First-principles data

Task: estimate the PBE result for ordered Mg0.5Zn0.5O (space group Cmmm).
Answer: calculated widest gap near the Fermi level 2.064 eV and calculated gap between filled and empty levels 2.064 eV
Experimentally, Mg0.5Zn0.5O (alloy) has a band gap of 4.5 eV (film).

Task: estimate the HSE06@PBE result for Zr2GeSiO8 (space group Cmm2).
Answer: calculated widest gap near the Fermi level 4.322 eV and calculated gap between filled and empty levels 4.322 eV

Q: What does HSE06@PBE give for MgZn3O4 (space group I-42m)?
A: The calculated widest gap near the Fermi level is 3.110 eV and the calculated gap between filled and empty levels is 3.110 eV.
In experiments on MgZn3O4 (alloy, P63mc), the band gap is 3.83 eV (film, optical absorption).

Q: What does r2SCAN give for a neutral Bi vacancy defect (VBi) in alpha-BiFeO3 (supercell size: 30 atoms)?
A: The calculated widest gap near the Fermi level is 0.510 eV and the calculated gap between filled and empty levels is 0.000 eV.

Task: estimate the LAK result for a neutral Ge vacancy defect (VGe) in GeMgO4Zn (space group Imma) (supercell size: 28 atoms).
Answer: calculated widest gap near the Fermi level 2.381 eV and calculated gap between filled and empty levels 0.000 eV

Task: estimate the HSE06 result for a neutral O vacancy defect (VO) (site 3 of 3) in AlMnO3 (space group P-1) (supercell size: 30 atoms).
Answer: calculated widest gap near the Fermi level 2.211 eV, calculated gap between filled and empty levels 2.211 eV, net spin moment of the cell 0.000 μB and largest spin moment on one atom 3.785 μB

Q: What does optB88-vdW give for periclase (MgO)?
A: The calculated widest gap near the Fermi level is 4.831 eV and the calculated gap between filled and empty levels is 4.831 eV.
Experiment gives it a band gap of 7.83 eV.

Task: estimate the HSE06@PBE result for a neutral Al-on-Ga antisite (6-fold site) in GaAlO3 (space group P1) (30-atom cell).
Answer: calculated widest gap near the Fermi level 4.837 eV and calculated gap between filled and empty levels 4.837 eV
Measurements on GaAlO3 (alloy, R-3c) find a band gap of 6.45 eV (film, XPS energy-loss onset).

Q: What does HSE06@PBE give for neutral Ga on the Al site (GaAl) in Al2GaIn3N6 (space group P31m) (supercell size: 36 atoms)?
A: The calculated widest gap near the Fermi level is 1.803 eV and the calculated gap between filled and empty levels is 1.803 eV.

Q: What does RPBE+D3 give for CsO (space group Immm)?
A: The calculated widest gap near the Fermi level is 1.948 eV and the calculated gap between filled and empty levels is 1.948 eV.

Task: estimate the PBE+D3(BJ) result for a neutral Sb vacancy (site 5 of 6) in Sb2STe2 (space group P3m1) (45-atom cell).
Answer: calculated widest gap near the Fermi level 0.262 eV and calculated gap between filled and empty levels 0.000 eV

Q: What does HSE06 give for a Te-on-Br substitution (TeBr) in a sheet of AuBr (with 12.5% tellurium)?
A: The calculated widest gap near the Fermi level is 1.876 eV, the calculated gap between filled and empty levels is 0.240 eV, the net spin moment of the cell is 1 μB and the largest spin moment on one atom is 0.431 μB.